First-principles data

* Nb₂Mo₂Co₃ intermetallic in P3m1, no. 156: HSE volume 13.6 Å3/atom
* LiBa₂RuO₆ (lithium barium ruthenium oxide) in Fm-3m, no. 225, Ba-site Sr, sublattice concentration 1/8: r²SCAN lattice constant a 8.030 Å, ⟨d⟩ from the doped site to its 12 NNs 2.805 Å, change in average atomic volume -1.153 %
* Ni₇As₂Te in I4/mmm, no. 139, (100) surface, 3.8-Å-thick slab: r²SCAN electronic density of states near the Fermi level (within about 0.2 eV) 0.757 states/eV per atom
* Ga₂Al₄AsSb₅ in Pmm2, no. 25, Ga-site Ge, sublattice concentration 1/8: rev-vdW-DF2 computed largest energy gap near the Fermi level 0.252 eV, computed energy separation between the highest filled and lowest empty states 0.000 eV
* TiGeO₄ in Cm, no. 8, neutral O-site vacancy (site 5 of 8), supercell size: 36 atoms, reference: pure elements: optB86b-vdW (remark: doubtful: it includes the strain energy of another functional's geometry) E_f 5.13 eV
* InGa₂AlO₆ (indium gallium aluminum oxide) in C2/c, no. 15, (110) surface, 13.0-Å-thick slab: r²SCAN electron affinity χ 4.36 eV
* Ba2CdTeO6 in Fm-3m, (110) surface, 8.8 Å film: HISS+SOC computed E_gap 3.29 eV; vs observed: bulk Ba2CdTeO6 (I4/m): band gap = 3.3 eV (powder, diffuse reflectance)
* Ca2LaRh in Cmcm: PET-OMAD-S (machine-learned potential) (remark: without LO-TO splitting) highest phonon wavenumber at q = 0 (without LO–TO splitting) 188 cm^-1